r²SCAN predicts that Ga2ZnGeO6 (No. 146) has a harmonic mean of the directional hole effective masses of 2.026 m_0.

PET-OMAD-S (machine-learned potential) predicts that KVCl6 (No. 148) has a Voigt–Reuss–Hill shear modulus of 5.33 GPa, a Young's modulus (Voigt–Reuss–Hill average) of 13.93 GPa, a C11 of 16.05 GPa, a C12 of 7.15 GPa, a C13 of 9.47 GPa and a C33 of 29.57 GPa.

DFT-LDA gives CsNaLiAs (No. 160) an E_f of -0.48 eV atom⁻¹.

rMS-RPBEl gives ZnPd2In (P4/mmm) a V/N of 15.8 Å3/atom.

PBE0-1/3 predicts that HfZr4Se10 (P-3m1) has a calculated energy gap of 2.07 eV.

HSE predicts that Cs2CaI3Cl (Immm) has an electron effective mass of 0.34 m_0.

GGA-PBEsol predicts that Zr2GeN (No. 194) has a C33 of 269.0 GPa, a C44 of 122.1 GPa, a ν_H of 0.285, a v_L (polycrystal) of 6.243 km/s, a polycrystalline shear wave velocity of 3.423 km/s and a Debye temperature from elastic constants of 455.9 K.

rSCAN gives SrZrO2S (No. 99) a V/N of 18.5 Å3/atom.

LAK gives cubic perovskite BaMoO3 (No. 221) (-3% [111] uniaxial strain) an electronic DOS in a window of about ±0.2 eV centered on the Fermi energy of 0.413 states/eV per atom, a ΔE vs. the undeformed cell of 9.413 meV per atom and a uniaxial stress (tension positive) of -7.249 GPa.

GGA-PBEsol gives CuAu-type copper indium selenide (remark: without LO-TO splitting) a highest optical phonon frequency at Γ of 207 cm^-1. Measurements on CuInSe2 (I-42d) find a highest zone-centre phonon of 212 cm⁻¹ (unpolarised far-infrared reflectivity).

HSE06+D3(BJ) gives 1T-hafnium(IV) selenide (shear strain of +2.4% between the [1-100] and [11-20] directions) a calculated smallest direct gap of 2.053 eV. Measurements on unstrained HfSe2 (1T, P-3m1) find a smallest direct gap of 2.02 eV (reflectivity).

PET-MAD-S 1.6 (machine-learned potential) gives Na5CuO2Te (No. 123) a Voigt–Reuss–Hill shear modulus of 17.58 GPa, a Young's modulus (Voigt–Reuss–Hill average) of 44.93 GPa, a C11 of 68.95 GPa, a C12 of 7.55 GPa, a C13 of 20.42 GPa and a C33 of 69.69 GPa.

MS1 predicts that TaCuGe2 (No. 123) has an E_f of 0.03 eV atom⁻¹.

DSH+SOC gives Cd4Hg2Se2TeS3 (No. 5) a calculated smallest direct gap of 1.199 eV.

WC predicts that ordered Sc0.5Al0.5N (No. 115) (+1% (001) biaxial strain) has a V/N of 12.4 Å3/atom.

r²SCAN predicts that ordered In0.5GaAl0.5NAs (No. 6) (pressurized to 6 GPa) has a maximum distance from As to its first-shell neighbors of 2.488 Å and a (V − V_0)/V_0 of -5.083 %.